Simulation summary

* Ga3AlN4 (P-43m): HSE06@PBE calculated band gap 3.65 eV [measured: Al0.25Ga0.75N (alloy, amorphous): optical gap = 4.1 eV (film, from transmission cutoff near 300 nm, UV-visible transmission)]
* cubic Ni1 Pd1 (Pm$\bar{3}$m): DFT (LDA) calculated band gap 0.00 eV
* rhombohedral Li1 Nb2 O6 Rb1 (R32): HSE06@PBE calculated band gap 3.54 eV
* BePbSTe (R3m), -1.2% uniaxial strain along [11-20]: vdW-DF-cx calculated band gap 0.00 eV
* orthorhombic C1 O4 Ti1 (Cmmm): DFT-HSE06 calculated band gap 1.04 eV
* rhombohedral As1 Ga1 In1 Sb1 (R3m), +1.5% axial strain in the [0001] direction: revTPSS calculated band gap 0.00 eV
* cubic ordered Zn$_{0.75}$Hg$_{0.25}$Te (P$\bar{4}$3m), 2 GPa: PW91 calculated band gap 0.89 eV
* tetragonal Ag1 Zr2 (I4/mmm), 6 GPa: DFT-PBE calculated band gap 0.00 eV
* trigonal C1 Pt1 Si1 Sn1 (P3m1), 9 GPa: r2SCAN+SOC calculated band gap 0.00 eV
* ordered Ta$_{2}$Se$_{0.5}$Te$_{0.5}$, 2D sheet, in-plane uniaxial ε = +2.25%, ⊥ shortest lattice translation, other dimensions kept constant: DFT-PBE calculated band gap 0.00 eV
* rock-salt CsBr (Fm$\bar{3}$m), under biaxial strain of -4.5% in the (001) plane: DFT-PBE calculated band gap 4.41 eV [measured: unstrained CsBr (Pm-3m): band gap = 7.3 eV]
* orthorhombic As1 Au1 K2 (Cmcm), under biaxial strain of -1% in the (001) plane: DFT-PBE calculated band gap 0.98 eV
* MgGeN2 (R3m): DFT-HSE06 calculated band gap 1.25 eV [measured: MgGeN2 (Pna21): band gap = 4.28 eV (film, optical transmittance)]
* monoclinic Al5 Mo3 Ru3 (Cm), under biaxial strain of +2.4% in the (001) plane: DFT (LDA) calculated band gap 0.00 eV
* tetragonal LaC$_{2}$ (I4/mmm), 6 GPa: r2SCAN+D4 calculated band gap 0.00 eV [measured: LaC2 (tI6 (CaC2 type), I4/mmm) at ambient pressure: band gap = 0 eV (a metal, no gap)]
* monoclinic Ba2 O9 Sr1 Ti3 (Cm), under biaxial strain of +1% in the (001) plane: HSE03 calculated band gap 3.43 eV
* zinc-blende GaN, +1.5% axial strain in the [001] direction: PBE0@PBE calculated band gap 3.32 eV [measured: unstrained GaN (sphalerite, F-43m): band gap = 3.27 eV]
* monoclinic Ag1 Au1 Sn3 (C2), +4.5% axial strain in the [100] direction: r2SCAN+SOC calculated band gap 0.00 eV
* trigonal C1 Cr2 (P$\bar{3}$m1): DFT (LDA) calculated band gap 0.00 eV
* SrBiO2I (Cmcm), +0.5% biaxial strain in the (010) plane: PBE0@PBE calculated band gap 4.51 eV
* Ca2SnZrO6 (Fm-3m), on the lattice of Pb2SnZrO6: HSE06@PBE calculated band gap 5.13 eV
* tetragonal ordered Cs$_{0.5}$Rb$_{0.5}$F (P4/mmm): PBE+D3 calculated band gap 5.18 eV
* rhombohedral Co1 Ni2 O6 Te1 (R3), [11$\bar{2}$0], [0001] shear strain component = +4.5%: DFT-PBE calculated band gap 0.00 eV
* tetragonal Ge3 Se3 Sn1 Te1 (P4/mmm): DFT-PBE calculated band gap 0.00 eV
* tetragonal Hf1 Nb2 O8 Zr1 (P$\bar{4}$m2), biaxially strained by +3% in the (001) plane, cell otherwise fixed: DFT-PBE calculated band gap 0.00 eV
* Zn4GeSiO8 (I-4), -1% uniaxial strain along [110]: HSE03 calculated band gap 3.83 eV
* rhombohedral Br3 Cl3 Cs3 Lu1 (R3m), 1 GPa: PBE0@PBE calculated band gap 6.47 eV
* rhombohedral KNbO$_{3}$ (R3m): GW (G0W0@LDA) calculated band gap 3.80 eV
* tetragonal Br2 Cd1 Hg1 I2 (P$\bar{4}$m2): PBE+D3(BJ) calculated band gap 1.22 eV
* trigonal Cd1 S2 Se1 Zn2 (P3m1), under biaxial strain of -1.2% in the (0001) plane: HSE06@PBE calculated band gap 1.58 eV
* trigonal Cd4 S1 Se5 Zn2 (P3m1), biaxially strained by -1.5% in the (0001) plane, cell otherwise fixed: HSE06@PBE calculated band gap 1.53 eV
* ZrTiSe2Te2 (P2/m), -2.4% biaxial strain in the (001) plane: DFT-PBEsol calculated band gap 0.00 eV